[DFT (r2SCAN)] In2GaAlO6 (Cm): shortest distance from Al to its first shell of neighbours = 1.770 Å, longest distance from Al to its first shell of neighbours = 1.831 Å
[HSE06@PBE] GeBi4Te7 (No. 164), -0.75% [1-100] uniaxial strain: computed smallest direct gap = 0.692 eV; vs experimental value: unstrained GeBi4Te7 (P-3m1): band gap = 0.21 eV (powder, temperature dependence of resistivity in the intrinsic region)
[DFT (PBEsol)] IrPt (No. 166), (10-10) biaxial strain, ε = +1.5% (remark: without LO-TO splitting): highest zone-center phonon = 190 cm⁻¹
[PET-OMat-S (machine-learned potential)] ZrTaGe2 (No. 166): lowest optical phonon at the zone centre (negative if imaginary) = 119.8 cm⁻¹